DFT results

## cubic cobaltous oxide [Fm-3m]
HSE results
band gap by HSE06: 3.53 eV

## Li9Sn2Si [Pm]
r²SCAN results
magnetic moment: 0.00 μB per atom

## Mn2RuBr7 [C2/m]
r²SCANh results
band gap by r2SCANh: 1.54 eV
excess of the least direct gap over the band gap by r2SCANh: 0.00 eV

## Fe6Ga2C [Fm-3m]
r²SCAN results
largest atomic moment: 2.46 μB
magnetisation: 0.00 T
size of the spin polarisation at Fermi level: 0.0 %
lead of parallel spins over the best other order: -9.1 meV per magnetic atom

## Fe2IBr3 [Pm]
r²SCAN+rVV10 results
volume: 26.8 Å³ per atom

## Sm(SeO3)Cl [Pnma]
r²SCAN+rVV10 results
shear modulus: 18 GPa
Young's modulus: 48 GPa

## NaAl(CO3)2 [R3]
HSE results
theoretical least direct gap: 7.06 eV

## SrAg3In2 [P6/mmm], ISPIN = 1
r²SCAN results
volume: 23.5 Å³ per atom

## Gd2Cu10P7 [R-3m]
r²SCAN results
density: 6.52 g/cm³
energy above competing phases: 54 meV/atom
cohesive energy: 4.15 eV/atom
states at Fermi level: 0.38 per eV per atom

## Na5Cu4O9 [P-1]
r²SCAN results
remark: the magnetic order is undecided
magnetic moment: 0.17 μB per atom

## NH4FeF4 [I-4c2]
r²SCAN results
theoretical least direct gap: 2.52 eV

## KAl(SO4)2 (anhydrous potassium alum) [P-3]
r²SCAN results
density: 2.78 g/cm³
energy above competing phases: -34 meV/atom
cohesive energy: 4.82 eV/atom
experimental value: KAl(SO4)2 (P321): density = 2.75 g/cm³

## hexagonal La2O3 [P-3m1]
r²SCAN+U results
formation energy: -3.77 eV per atom
experimental value: formation enthalpy = -1792 kJ/mol (powder, 298.15 K, assessed combustion and solution calorimetry)

## Ca2MgS3 [P-3m1]
r²SCAN+rVV10 results
theoretical band gap: 2.91 eV

## CrAlP2 [I-42d]
GGA-PBE results
theoretical band gap: 0.00 eV

## CaMnTc2O6 [Pc]
r²SCAN+U results
largest atomic moment: 4.17 μB
magnetisation: 0.00 T
lead of parallel spins over the best other order: -185 meV per magnetic atom